* NbSn3S3Se5 in Pm: r2SCAN+rVV10 (remark: doubtful: the average over energy may be far from the value at the Fermi level itself, and can even change the other way) average DOS within approximately ±0.4 eV of the Fermi level 0.190 states/eV per atom
* C2H5F6N2Bi in P21/c: r2SCAN+D3(BJ) average of the 6 shortest interatomic distances from the Bi site 2.004 Å
* V2Fe3Ni3 in Pmmm: GAM (remark: doubtful) net magnetization 0.5 μB/atom
* Cs5AgAs2 in R-3m: PBEsol+D3(BJ) reciprocal of the direction-averaged inverse hole effective mass 0.627 m_0
* Ru5InAl4 in P4/mmm: r2SCAN (remark: doubtful: it includes the strain energy of another functional's geometry) formation enthalpy -0.6 eV per atom
* PbH4 in I-43m: HSE06+BSE binding energy Eb of the lowest-energy direct exciton 0.990 eV, lowest dipole-allowed exciton energy 4.860 eV, real part of the complex refractive index at 589 nm with excitonic effects 1.905
* Ta3Ni4 in I4/mmm: EAM (force field) (remark: doubtful: it relaxed to a cell whose proportions differ from the given one's by over 8%) atomic volume 14 Å³/atom
* Ca3Fe2O5I2 in I4/mmm: PBEsol+DMFT largest persistent d-electron local moment in the paramagnet 4.619 μB, max. instantaneous d moment 4.654 μB
* Ta6Mo in I4/mmm, -4.5% biaxial strain in the (110) plane, other dimensions held: PBEsol average DOS within approximately ±0.2 eV of the Fermi level 1.037 states/eV per atom, E(ε) − E(0) 117.1 meV/atom, mean in-plane stress σ∥ (positive = tensile) -27.09 GPa
* Cs2SiF6 in Fm-3m: r2SCAN (remark: without LO-TO splitting) maximum zone-center phonon frequency (no LO-TO splitting) 719 cm^-1 [lab value: highest zone-centre phonon 723 cm⁻¹ (powder, infrared absorption in Nujol mull)]
* Sn3CGe2 in P-4m2: PBEsol average DOS within approximately ±0.4 eV of the Fermi level 0.169 states/eV per atom
* 4H-SnS2, at 8 GPa: MACE-MPA-0+D3(BJ) (machine-learned potential) atomic volume 20 Å³/atom